formula; space group; system; method; remark; result; experiment
rock-salt TaC; Fm-3m; (001) surface, 4.4 Å film; PBE; -; mean density of states in a window of roughly ±0.2 eV centred on EF 0.358 states/eV per atom; -
La3LuN4; Pm-3m; -; LDA; -; mean atomic volume 17 Å³/atom; -
Ba2CaHfZr2O9; Amm2; -; SevenNet-l3i5 (machine-learned potential); doubtful: the cell and its end members may not have kept one structure; energy of mixing ΔE_mix (reference states: Ba2CaHf3O9 and Ba2CaZr3O9, both in space group Amm2) -0.729 meV per atom; -
ReSTe; P63mc; two-dimensional (2D) nanosheet, 4-layer; PBE+D3(BJ); -; mean density of states in a window of roughly ±0.2 eV centred on EF 0.795 states/eV per atom; -
(100) NbW surface; Cmmm; 6.4 Å thick film; PBEsol; -; surface formation energy 3.8 J/m²; -
(010) HfSiO4 surface; Cmmm; 9.8 Å thick film; PBE; -; electron affinity χ 5.7 eV; -
Nb4As3P; C2; -; PBE; -; mean atomic volume 17 Å³/atom; -
Mo2S2SeTe; P3m1; -; B3LYP; -; "calculated largest eigenvalue gap in the neighborhood of the Fermi level 1.292 eV; calculated gap between the highest occupied and lowest unoccupied levels 1.292 eV"; -
(100) ScNbB2 surface; Pmn21; 6.3 Å thick film; PBE; -; mean density of states in a window of roughly ±0.2 eV centred on EF 0.461 states/eV per atom; -
layered hexagonal AlN; P63/mmc; neutral N vacancy, 48-atom cell; HSE06; -; "calculated largest eigenvalue gap in the neighborhood of the Fermi level 2.919 eV; calculated gap between the highest occupied and lowest unoccupied levels 0.000 eV; net magnetic moment of the simulation cell (spin only) 1 Bohr magnetons; highest spin magnetic moment among all atomic sites 0.029 Bohr magnetons"; undoped AlN (2H, P63mc): band gap = 6.2 eV (300 K)
(11-20) GaAlAsSb surface; R3m; 4.1 Å thick film; PBE; -; electron affinity χ 3.7 eV; -
CuO; P42/mmc; (101) surface, 5.1 Å film; WC; -; work function φ 5.7 eV; CuO (C2/c): work function = 5.34 eV (photoelectric threshold of semiconductor, surface possibly not fully clean)
β-Si3N4; P63/m; neutral N vacancy (site 2 of 2), 28-atom cell, Si-rich; PBE+D3; doubtful: it includes the strain energy of another functional's geometry; formation energy E_f 3.8 eV; -
(100) LaTaO4 surface; I-4m2; 10.0 Å thick film; PBEsol; -; "mean nearest-neighbour distance 2.003 Å; z_max − z_min of the slab's atomic positions 9.133 Å; shortest interatomic distance d_min 1.770 Å"; -
(110) Ta2O5 surface; Cmmm; 11.0 Å thick film; RPBE; -; calculated minimum direct band gap 2.713 eV; bulk Ta2O5 (Amm2): band gap = 4.0 eV (powder, diffuse reflectance)
InGaS2; P-3m1; sheet, 2 layers; PBE+D3(BJ); -; hole conductivity effective mass (directional harmonic mean) 5.009 m_0; -
Cd2Mg7ZnTe10; Pm; -; PBEsol; -; "mass per unit volume 4.369 g/cc; mean nearest-neighbour distance 2.758 Å; a 7.862 Å; lattice constant b 4.537 Å; cell parameter along the c axis 18.69 Å; lattice parameter β (conventional cell) 98.08 degrees"; -
YTaMoW3; R3m; -; PBEsol; -; "mean density of states in a window of roughly ±0.4 eV centred on EF 0.504 states/eV per atom; energy of mixing ΔE_mix (reference states: YTaW4 and YTaMo4, both in space group F-43m) 2.276 meV per atom"; -
Na8CdSb3; P-6; well-separated dopants; PBEsol; -; closest separation of the Cd atom pair 5.282 Å; -
Ta3Sb; Pm-3n; -; MACE-MPA-0 (machine-learned potential); -; enthalpy of formation -0.1 eV/atom; -
rhombohedral B4C; R-3m; neutral point defect V_B (next to 6 B), calculated in a cell of 60 atoms; PBEsol; doubtful: the moment doesn't fit the electron count, so bands are partly filled on this k-mesh; "net magnetic moment of the simulation cell (spin only) 0.622 Bohr magnetons; highest spin magnetic moment among all atomic sites 0.042 Bohr magnetons"; -
(11-20) GaAlB2N4 surface; P3m1; 5.7 Å thick film; AM05; -; calculated minimum direct band gap 2.174 eV; -
HfSnS2Se2; P2/m; two-dimensional (2D) nanosheet, 1L; MACE-MPA-0+D3(BJ) (machine-learned potential); -; enthalpy of formation -0.8 eV/atom; -
(111) fluorite-type PtSn2 surface; -; 11.3 Å thick film; LDA; -; work function φ 4.4 eV; -
SnC; Pnnm; (001) surface, 3.5 Å film; PBEsol; -; "mean nearest-neighbour distance 1.754 Å; z_max − z_min of the slab's atomic positions 2.749 Å; shortest interatomic distance d_min 1.309 Å"; -
wilkmanite (Ni3Se4); -; -; PBE; -; shortest interatomic distance d_min 2.400 Å; -
NbMoAl10; R-3; neutral Mo-on-Nb antisite, 48-atom cell; PBE; -; mean density of states in a window of roughly ±0.4 eV centred on EF 0.228 states/eV per atom; -
infinite-layer CaCuO2; -; point defect Sr_Ca, on 1 of 8 sublattice sites; PBEsol; -; substitution energy 0.4 eV; -
eta-AuSn4; Ccce; (110) surface, 8.5 Å film; PET-OMat-S (machine-learned potential); -; surface formation energy 0.4 J/m²; -
tetragonal WSi2; I4/mmm; (001) surface, 3.9 Å film; LDA; -; mean density of states in a window of roughly ±0.2 eV centred on EF 1.128 states/eV per atom; -
VMoN2; P63/mmc; neutral vanadium on the Mo site, calculated in a cell of 32 atoms; r2SCAN; -; mean density of states in a window of roughly ±0.4 eV centred on EF 0.287 states/eV per atom; -
Ga2SeS; P3m1; sheet, 3 layers; PBE+D3(BJ); -; calculated minimum direct band gap 1.431 eV; -